DFT results

[PBEsol] spinel Sn3N4 [Fd-3m]: cell volume per atom = 13.2 Å3/atom
[MS2] ThSi [Pnma]: cell volume per atom = 23.6 Å3/atom; vs experiment: volume 24.08 Å³/atom (diffraction)
[OFR2] FeGa3 [P42/mnm]: cell volume per atom = 15.4 Å3/atom; vs experiment: volume 16.12 Å³/atom (diffraction)
[r2SCAN+D4] hcp cadmium: cell volume per atom = 21.7 Å3/atom; vs experiment: volume 21.59 Å³/atom (diffraction)
[OFR2] silver gallium telluride [I4̄2d, no. 122]: cell volume per atom = 29.9 Å3/atom; vs experiment: volume 29.51 Å³/atom (diffraction)
[LAK] iridium(III) sulfide [Pbcn, no. 60]: cell volume per atom = 16.4 Å3/atom
[PBEsol] tetragonal lanthanum oxychloride [P4/nmm, no. 129]: cell volume per atom = 18.9 Å3/atom; vs experiment: volume 19.47 Å³/atom (293 K, diffraction)
[revPBE] cesium nitrate [P3₁, no. 144] (remark: it relaxed far from the starting structure): cell volume per atom = 22.1 Å3/atom; vs experiment: volume 18.00 Å³/atom (diffraction)
[vdW-DF-cx] Mn₃Ta₂O₈ [I4₁/a, no. 88]: cell volume per atom = 11.8 Å3/atom; vs experiment: volume 11.81 Å³/atom (100 K, diffraction)
[PBE0] SrSn2Se4 [Fdd2] (remark: it relaxed far from the starting structure): cell volume per atom = 31.4 Å3/atom; vs experiment: volume 28.99 Å³/atom (293 K, diffraction)
[BLYP] bixbyite-type thulium(III) sulfide: cell volume per atom = 25.8 Å3/atom; vs experiment: volume 24.35 Å³/atom (diffraction)
[r2SCAN+rVV10] CsCl-type YIr: cell volume per atom = 19.7 Å3/atom; vs experiment: volume 19.65 Å³/atom (diffraction)